DFT results

| crystal | space group | system | theory | remark | result | measured |
|---|---|---|---|---|---|---|
| Ca1 O5 Zn4 | I4/mmm | - | MACE-MPA-0 (machine-learned potential) | - | elastic constant C44 69.94 GPa; Poisson's ratio (Hill average) 0.308; longitudinal speed of sound in a polycrystal 6.235 km/s; transverse speed of sound in a polycrystal 3.283 km/s; elastic Debye temperature 490.1 K | - |
| As1 Cs1 Mg2 Na1 P1 | Imm2 | - | SCAN+rVV10 | - | energy of formation -0.7 eV/atom | - |
| Cs2WO4 | I-42m | - | MACE-MPA-0 (machine-learned potential) | - | lowest optical phonon at the zone centre (negative if imaginary) 30.35 cm⁻¹ | - |
| Co2 Ge2 Ni1 | R3m | - | r2SCAN+rVV10 | - | calculated band gap 0.0 eV | - |
| As1 K1 S2 | P-3m1 | - | DFT (r2SCAN) | - | volume 23 Å³/atom | - |
| MgSnO3 (magnesium metastannate) | P21/m | -3% biaxial strain in the (001) plane | rVV10 | - | lowest optical phonon at the zone centre (negative if imaginary) 76.73 cm⁻¹ | - |
| Ba1 Rh1 | P63/mmc | - | DFT (r2SCAN) | - | density 6.661 g/cm³; mean distance to the nearest neighbour 2.875 Å; lattice constant a 5.318 Å; lattice constant c 4.891 Å; mean distance from the Rh site to its 2 nearest neighbours 2.446 Å | - |
| Rh3In | Pm-3m | on the lattice of Pt3In | SG4 | - | calculated band gap 0.0 eV | - |
| Al1 Cu1 Pt2 | P4mm | - | BLYP | - | density of states within about 0.2 eV of the Fermi level 0.338 states/eV per atom; mean Fermi velocity 5.306 10⁵ m/s | - |
| Bi1 Br2 P1 Te2 | Pm | - | r2SCAN+D3(BJ) | - | lattice constant a 6.581 Å; lattice constant b 4.025 Å; lattice constant c 7.207 Å; density 5.701 g/cm³; mean distance to the nearest neighbour 2.722 Å; mean distance from Br to its 3 nearest neighbours 3.072 Å | - |
| Mo2N (dimolybdenum nitride) | R-3m | - | PBEsol+DMFT | - | largest lasting moment of a d shell in the paramagnet 0.086 μB; largest instantaneous moment of a d shell 1.742 μB; mass enhancement of the quasiparticles 1.130 | - |
| MoHf2C3 | P3m1 | - | hybrid DFT (HSE06) | - | elastic constant C33 316.1 GPa; elastic constant C44 38.90 GPa; Poisson's ratio (Hill average) 0.374; longitudinal speed of sound in a polycrystal 5.306 km/s; transverse speed of sound in a polycrystal 2.378 km/s; elastic Debye temperature 326.6 K | - |
| CuGaSeTe | I212121 | +0.8% biaxial strain in the (100) plane | PET-OMat-S+D3(BJ) (machine-learned potential) | - | volume 24 Å³/atom | - |
| InSe (indium(II) selenide) | C2/m | +1.5% biaxial strain in the (100) plane, other dimensions held | PET-MAD-S 1.6+D3(BJ) (machine-learned potential) | doubtful: it relaxed to a cell whose proportions differ from the given one's by over 8% | energy relative to the unstrained cell 2.804 meV/atom; mean in-plane stress, positive in tension 1.066 GPa | - |
| B3 N2 P1 | C222 | at 6 GPa | DFT (r2SCAN) | - | lattice constant a 3.935 Å; lattice constant b 11.76 Å; lattice constant c 3.935 Å; density 3.336 g/cm³; mean distance to the nearest neighbour 1.665 Å; shortest distance from B to its first shell of neighbours 1.619 Å | - |
| Al1 As5 B1 Ga3 | R3m | - | DFT (r2SCAN) | doubtful: the gap is so narrow that the bands may be inverted | hole mass (harmonic mean over directions) 0.142 m_e | - |
| Cd1 Ge2 S2 Te1 | P3m1 | - | DFT (PBEsol) | - | volume 22 Å³/atom | - |
| Cu1 Ni1 Sb2 Sr2 | P-6m2 | -2.4% biaxial strain in the (0001) plane | hybrid DFT (HSE06) | - | calculated band gap 0.0 eV | - |
| Ge1 Si9 | R3m | - | DFT-LDA | doubtful: it includes the strain energy of another functional's geometry | energy of formation 0.0 eV/atom | - |
| Cd2 S1 Se3 Zn2 | Amm2 | - | hybrid DFT (HSE06) | - | highest zone-centre vibration of the computed cell 268.5 cm⁻¹ | - |
| Cd1 Cu2 O8 V2 Zn1 | C2/m | - | DFT (PBEsol) | - | static permittivity 16 | - |
| Al1 Cu1 Pt1 | Imm2 | - | DFT (PBEsol) | - | lowest optical phonon at the zone centre (negative if imaginary) 124.2 cm⁻¹; electron-phonon coupling constant λ 0.297; electrons' mean free path at 300 K 14.66 nm | - |
| Nb2 Si4 Ti1 W1 | Pmm2 | - | DFT-LDA | - | density of states within about 0.2 eV of the Fermi level 0.504 states/eV per atom | - |
| Br5 Cs2 I1 Zr1 | I4mm | -1.6% biaxial strain in the (100) plane | DFT (r2SCAN) | without LO-TO splitting | top optical phonon 226 cm-1 | - |
| ε-cobalt monosilicide | - | +2.4% uniaxial strain along [110], other dimensions held | DFT (PBEsol) | without LO-TO splitting | top optical phonon 427 cm-1 | unstrained CoSi (B20 cubic, P213): highest zone-centre phonon = 423.4 cm⁻¹ (single crystal, 40 K, inelastic neutron scattering) |
| Cl5 Cs1 Mg1 Rb2 | Immm | - | DFT (PBEsol) | - | energy of formation -2.0 eV/atom | - |
| Si1 Ti1 V1 | P4/nmm | - | HISS | - | density of states within about 0.2 eV of the Fermi level 0.411 states/eV per atom | - |
| Ag1 In1 La6 Zn4 | I4/mmm | -2.4% uniaxial strain along [001] | DFT (PBEsol) | - | volume 26 Å³/atom | - |
| V2Al3Zn3 | C222 | - | DFT (r2SCAN) | doubtful: the cell and its end members may not have kept one structure | energy of mixing from VAl3 and VZn3 in the I4/mmm structure 9.862 meV/atom | - |
| NaHSe (sodium hydroselenide) | I4mm | - | GLLB-SC | - | mean electron mass 0.38 m_e | - |
| MnGa2Se4 | I-4 | -3.6% biaxial strain in the (001) plane, other dimensions held | PET-OMat-S (machine-learned potential) | - | energy relative to the unstrained cell 16.10 meV/atom; mean in-plane stress, positive in tension -3.013 GPa | - |
| Al1 B1 N1 P1 | P3m1 | at 20 GPa | M06-2X | - | calculated band gap 4.0 eV | - |